Simulation summary

| Crystal | Symmetry | Case | Functional | Remark | Result | experimental value |
|---|---|---|---|---|---|---|
| Lu<sub>2</sub>CS | P6<sub>3</sub>/mmc | - | mBEEF | - | mean atomic volume 17.4 Å^3/atom | - |
| CdGaBiTe<sub>2</sub>Se<sub>2</sub> | C2 | - | PBEsol | doubtful: the cell and its end members may not have kept one structure | ΔE<sub>mix</sub> vs. C2 CdBi<sub>2</sub>Te<sub>2</sub>Se<sub>2</sub> and C2 CdGa<sub>2</sub>Te<sub>2</sub>Se<sub>2</sub> 104.7 meV/atom | - |
| WAlS4 | Cmmm | - | r²SCAN+SOC | - | enthalpy of formation -0.68 eV per atom | - |
| Li<sub>2</sub>SrSe<sub>2</sub> | P-3m1 | - | evGW0@PBEsol | - | computed lowest direct bandgap 4.675 eV | - |
| HfZrZnIn | I4/mmm | at 10 GPa | PBEsol | without LO-TO splitting | ω<sub>max</sub>(Γ) 231 1/cm | - |
| full-Heusler FeCo<sub>2</sub>Ga | - | +2.4% equibiaxial strain in (001) | HSE06 | - | net magnetic moment μ 1.56 Bohr magnetons per atom | unstrained FeCo2Ga (Fm-3m): saturation moment per atom 1.29 μB (at 4.2 or 5 K) |
| TaWN<sub>2</sub> | Cmc2<sub>1</sub> | - | WC | doubtful: it includes the strain energy of another functional's geometry | enthalpy of formation -1.03 eV per atom | - |
| CaNiC | P4<sub>2</sub>/mmc | lattice parameters set to CaNiN values | SOGGA | - | net magnetic moment μ 0.00 Bohr magnetons per atom | - |
| AgNaSn<sub>2</sub>I<sub>6</sub> | R3 | - | SCAN+rVV10 | doubtful: it includes the strain energy of another functional's geometry | enthalpy of formation -0.80 eV per atom | - |
| Zn3InAlSe6 | R3 | - | r2SCAN | - | low-frequency dielectric constant 9.5 | - |
| Cu<sub>2</sub>InGaSe<sub>2</sub>Te<sub>2</sub> | C2 | - | TM | doubtful: it includes the strain energy of another functional's geometry | enthalpy of formation -0.25 eV per atom | - |
| Ba10CaLa | I4/mmm | - | AM05 | - | electronic DOS in a window of about ±0.4 eV centered on the Fermi energy 1.205 states/eV per atom | - |
| Ca<sub>3</sub>Zn<sub>3</sub>BiP<sub>2</sub>H<sub>3</sub> | R3 | - | PET-OMat-S (machine-learned potential) | - | lowest Γ-point phonon frequency excluding acoustic modes (imaginary reported as negative) 64.44 1/cm | - |
| Fe2As2O7 | C2/m | - | PET-OMat-S (machine-learned potential) | doubtful: it relaxed to a cell whose proportions differ from the given one's by over 8% | lowest Γ-point phonon frequency excluding acoustic modes (imaginary reported as negative) -98.31 1/cm | - |
| Co2Fe3 | C2/m | +2.4% biaxial strain in the (001) plane | PET-OMat-S (machine-learned potential) | - | mean atomic volume 11.8 Å^3/atom | - |
| BiTeF | P3m1 | - | RPA@r²SCAN | - | enthalpy of formation -1.14 eV per atom | - |
| AgCuAl<sub>2</sub>Te<sub>4</sub> | I-42m | - | r2SCAN | - | a-axis length 6.095 angstrom; cell parameter along the c axis 12.48 angstrom; ρ 5.273 g cm⁻³; nearest-neighbor distance averaged over all atoms 2.618 angstrom; average bond length from Al to its 4 closest atoms 2.657 angstrom | - |
| Ca<sub>3</sub>Al<sub>2</sub>As<sub>4</sub> | C2/c | -2.4% equibiaxial strain in (010) | PBEsol | - | lowest Γ-point phonon frequency excluding acoustic modes (imaginary reported as negative) 77.60 1/cm | - |
| ZrS2Br2 | C2/m | -1% biaxial strain in the (001) plane | LDA | - | strain-induced change in total energy 1.420 meV/atom; mean in-plane stress σ<sub>∥</sub> (positive = tensile) -0.952 GPa | - |
| KHg<sub>2</sub>BSe<sub>2</sub>S<sub>2</sub> | Pmn2<sub>1</sub> | - | SevenNet-l3i5 (machine-learned potential) | - | mean atomic volume 25.0 Å^3/atom | - |
| Mn2Co4In3Ga3 | I4/mmm | - | HSEsol | - | net magnetic moment μ 1.09 Bohr magnetons per atom | - |
| Ba4PI4Br | C2/m | -1.6% biaxial strain in the (100) plane | revPBE0 | - | computed E<sub>g</sub> 3.12 eV | - |
| Ni<sub>2</sub>AuGa | P4/mmm | - | r²SCAN-L | - | electronic DOS in a window of about ±0.2 eV centered on the Fermi energy 0.477 states/eV per atom; average Fermi velocity 2.174 10⁵ m/s | - |
| cubic strontium dichloride | - | +2.4% equibiaxial strain in (111) | r2SCAN | - | computed E<sub>g</sub> 5.87 eV | unstrained SrCl2 (Fm-3m): band gap 7.5 eV (Cl K and L2) |
| ScZr<sub>2</sub>N<sub>2</sub> | Immm | - | PBEsol | - | electronic DOS in a window of about ±0.2 eV centered on the Fermi energy 0.538 states/eV per atom; Hill-averaged shear modulus G<sub>H</sub> 105.3 GPa; VRH Young's modulus 261.6 GPa; orientationally averaged unscreened plasma frequency 4.397 eV; direction-averaged ρλ 12.08 10⁻¹⁶ Ω m²; Voigt-Reuss-Hill Poisson ratio ν<sub>VRH</sub> 0.242 | - |
| In4PAs3 | P3m1 | - | PBEsol | without LO-TO splitting | ω<sub>max</sub>(Γ) 307 1/cm | - |
| CsRbH<sub>4</sub>P<sub>2</sub> | Pm | - | r2SCAN | - | mean atomic volume 24.9 Å^3/atom | - |
| hexagonal WSi2 | P6222 | +0.8% uniaxial strain along [11-20] | SCAN | - | mean atomic volume 13.3 Å^3/atom | unstrained WSi2 (I4/mmm): volume 13.48 Å³/atom (diffraction) |
| AlCo<sub>2</sub>Ga | Fm-3m | - | PET-OMat-S (machine-learned potential) | - | mean atomic volume 11.8 Å^3/atom | - |
| Ti<sub>3</sub>Zn<sub>2</sub>Ga | P4/mmm | - | PET-OMat-S (machine-learned potential) | - | mean atomic volume 15.6 Å^3/atom | - |
| chalcopyrite AgTlSe<sub>2</sub> | I-42d | - | r2SCAN | without LO-TO splitting | ω<sub>max</sub>(Γ) 175 1/cm | - |
| Ir<sub>2</sub>PtNi | I-4m2 | - | PBEsol | - | Debye temperature from elastic constants 392.5 K | - |